[PBE+D3(BJ)] HfSSe (space group P3m1): second-order elastic constant C33 = 44.69 GPa, second-order elastic constant C44 = 12.77 GPa
[PBEsol] Cu2GaScO4 (space group P-3m1): second-order elastic constant C33 = 440.6 GPa, second-order elastic constant C44 = 22.90 GPa, VRH Poisson's ratio = 0.353, longitudinal acoustic velocity (polycrystalline average) = 6.399 km s⁻¹, polycrystalline transverse sound velocity = 3.052 km s⁻¹, elastic-constant Debye temperature TD = 449.1 K
[PBEsol+D3] delafossite AgAlO2 (space group R-3m): second-order elastic constant C33 = 522.5 GPa, second-order elastic constant C44 = 2.56 GPa, VRH Poisson's ratio = 0.376
[r2SCAN] LiCuIBr (space group P3m1): second-order elastic constant C33 = 40.26 GPa, second-order elastic constant C44 = 6.86 GPa
[PBEsol] ordered In0.5Al0.5YN2 (space group P3m1): second-order elastic constant C33 = 156.5 GPa, second-order elastic constant C44 = 40.25 GPa
[PBEsol+D3] Cd3SeTe2 (space group I-4m2): second-order elastic constant C33 = 57.79 GPa, second-order elastic constant C44 = 19.54 GPa, VRH Poisson's ratio = 0.372, longitudinal acoustic velocity (polycrystalline average) = 3.366 km s⁻¹, polycrystalline transverse sound velocity = 1.517 km s⁻¹, elastic-constant Debye temperature TD = 162.5 K
[r2SCAN] VSiC2 (space group P3m1): second-order elastic constant C33 = 396.4 GPa, second-order elastic constant C44 = 74.12 GPa, VRH Poisson's ratio = 0.290, longitudinal acoustic velocity (polycrystalline average) = 9.580 km s⁻¹, polycrystalline transverse sound velocity = 5.208 km s⁻¹, elastic-constant Debye temperature TD = 780.4 K
[r2SCAN] ordered NaTa0.5Nb0.5O3 (space group R3): second-order elastic constant C33 = 220.7 GPa, second-order elastic constant C44 = 55.13 GPa
[rev-vdW-DF2] aluminum nitride (space group P-6m2): second-order elastic constant C33 = 40.57 GPa, second-order elastic constant C44 = 36.59 GPa
[PBE] RbScPBr (space group R3m): second-order elastic constant C33 = 61.05 GPa, second-order elastic constant C44 = 14.84 GPa, VRH Poisson's ratio = 0.283, longitudinal acoustic velocity (polycrystalline average) = 3.955 km s⁻¹, polycrystalline transverse sound velocity = 2.177 km s⁻¹, elastic-constant Debye temperature TD = 236.1 K
[PBE+D3(BJ)] HfPI (space group P3m1): second-order elastic constant C33 = 48.10 GPa, second-order elastic constant C44 = 14.55 GPa, VRH Poisson's ratio = 0.202
[PBE] anatase hafnia: second-order elastic constant C33 = 220.9 GPa, second-order elastic constant C44 = 31.52 GPa
[PBEsol] K3Ta2NbO9 (space group P4/mmm): second-order elastic constant C33 = 441.4 GPa, second-order elastic constant C44 = 97.71 GPa
[r2SCAN] Cu2ZnTiS4 (space group I-42m): second-order elastic constant C33 = 102.6 GPa, second-order elastic constant C44 = 29.32 GPa
[rVV10] MoTaS4 (space group P-6m2): second-order elastic constant C33 = 58.93 GPa, second-order elastic constant C44 = 9.38 GPa, VRH Poisson's ratio = 0.276
[PBE+D3(BJ)] ScSbSe2Te (space group R3m): second-order elastic constant C33 = 59.98 GPa, second-order elastic constant C44 = 28.00 GPa
[PBEsol] Li2SnWO6 (space group P4/m): second-order elastic constant C33 = 452.3 GPa, second-order elastic constant C44 = 62.79 GPa
[r2SCAN+rVV10] PbCdS2 (space group P4/mmm): second-order elastic constant C33 = 146.1 GPa, second-order elastic constant C44 = 22.91 GPa
[PBEsol] tantalum mononitride (space group P63/mmc): second-order elastic constant C33 = 847.0 GPa, second-order elastic constant C44 = 293.2 GPa, VRH Poisson's ratio = 0.248, longitudinal acoustic velocity (polycrystalline average) = 6.486 km s⁻¹, polycrystalline transverse sound velocity = 3.756 km s⁻¹, elastic-constant Debye temperature TD = 564.6 K
[PBEsol] Li5TiNAs2 (space group P4/mmm): second-order elastic constant C33 = 228.9 GPa, second-order elastic constant C44 = 53.80 GPa, VRH Poisson's ratio = 0.188, longitudinal acoustic velocity (polycrystalline average) = 6.340 km s⁻¹, polycrystalline transverse sound velocity = 3.931 km s⁻¹, elastic-constant Debye temperature TD = 543.3 K
[PBEsol] NaInRe2O8 (space group I-4): second-order elastic constant C33 = 35.30 GPa, second-order elastic constant C44 = 2.29 GPa, VRH Poisson's ratio = 0.387, harmonic mean of the directional hole effective masses = 1.728 mₑ
[PBEsol] molybdenum diboride (space group P63/mmc): second-order elastic constant C33 = 707.6 GPa, second-order elastic constant C44 = 233.7 GPa, VRH Poisson's ratio = 0.205, longitudinal acoustic velocity (polycrystalline average) = 9.310 km s⁻¹, polycrystalline transverse sound velocity = 5.674 km s⁻¹, elastic-constant Debye temperature TD = 896.7 K [lab value: MoB2 (phase not stated): Debye temperature = 534 K (calorimetric, low temperature, acoustic modes only convention, low-temperature heat capacity)]
[PBEsol] ScBi2FeO6 (space group R3) (remark: not the ground state): second-order elastic constant C33 = 136.2 GPa, second-order elastic constant C44 = 39.86 GPa, maximum spin magnetic moment on a single atom = 3.682 μ_B, VRH Poisson's ratio = 0.327, longitudinal acoustic velocity (polycrystalline average) = 4.607 km s⁻¹, polycrystalline transverse sound velocity = 2.334 km s⁻¹
[PBEsol] ReMoO6 (space group P4mm), lattice fixed to that of WMoO6: second-order elastic constant C33 = 87.13 GPa, second-order elastic constant C44 = 55.97 GPa, VRH Poisson's ratio = 0.236, longitudinal acoustic velocity (polycrystalline average) = 6.415 km s⁻¹, polycrystalline transverse sound velocity = 3.769 km s⁻¹, elastic-constant Debye temperature TD = 516.8 K
[LDA] bismuth oxyselenide (space group I4/mmm): second-order elastic constant C33 = 133.9 GPa, second-order elastic constant C44 = 23.10 GPa
[LDA] ordered AlP0.5As0.5 (space group P-4m2): second-order elastic constant C33 = 121.8 GPa, second-order elastic constant C44 = 57.24 GPa, VRH Poisson's ratio = 0.274, empirical Vickers hardness estimate = 6.670 GPa, longitudinal acoustic velocity (polycrystalline average) = 6.730 km s⁻¹, polycrystalline transverse sound velocity = 3.757 km s⁻¹
[rev-vdW-DF2] 2H-tungsten telluride: second-order elastic constant C33 = 46.87 GPa, second-order elastic constant C44 = 21.14 GPa, VRH Poisson's ratio = 0.177
[rev-vdW-DF2] tungstenite (tungsten disulphide) (space group P63/mmc): second-order elastic constant C33 = 52.32 GPa, second-order elastic constant C44 = 17.48 GPa, VRH Poisson's ratio = 0.206
[PBE] ordered ScGa0.5Al0.5O3 (space group R3): second-order elastic constant C33 = 246.0 GPa, second-order elastic constant C44 = 76.86 GPa, VRH Poisson's ratio = 0.296, longitudinal acoustic velocity (polycrystalline average) = 7.989 km s⁻¹, polycrystalline transverse sound velocity = 4.300 km s⁻¹, elastic-constant Debye temperature TD = 652.4 K
[r2SCAN] hexagonal cadmium telluride, relaxed from Cmc2_1: second-order elastic constant C33 = 70.58 GPa, second-order elastic constant C44 = 11.40 GPa, energy difference ΔE with respect to the wurtzite phase = 0.00 meV per atom, VRH Poisson's ratio = 0.349, longitudinal acoustic velocity (polycrystalline average) = 3.220 km s⁻¹, polycrystalline transverse sound velocity = 1.550 km s⁻¹ [lab value: CdTe (F-43m): longitudinal speed of sound = 3.08 km/s; CdTe (zincblende, F-43m): Poisson's ratio = 0.41, transverse speed of sound = 1.7 km/s (300 K)]
[PBE+D3(BJ)] hexagonal zinc telluride (space group P63mc): second-order elastic constant C33 = 94.89 GPa, second-order elastic constant C44 = 18.38 GPa, VRH Poisson's ratio = 0.305, longitudinal acoustic velocity (polycrystalline average) = 3.764 km s⁻¹, polycrystalline transverse sound velocity = 1.993 km s⁻¹, elastic-constant Debye temperature TD = 217.1 K [lab value: ZnTe (F-43m): Poisson's ratio = 0.3 (isotropic average of measured elastic constants), longitudinal speed of sound = 3.8 km/s (298 K); ZnTe (zinc blende, F-43m): Debye temperature = 215 K (effective value from Lamb-Mössbauer factor, 67Zn Mössbauer recoil-free fraction)]
[PBE] HfSiC2 (space group P63mc): second-order elastic constant C33 = 357.9 GPa, second-order elastic constant C44 = 9.38 GPa, VRH Poisson's ratio = 0.397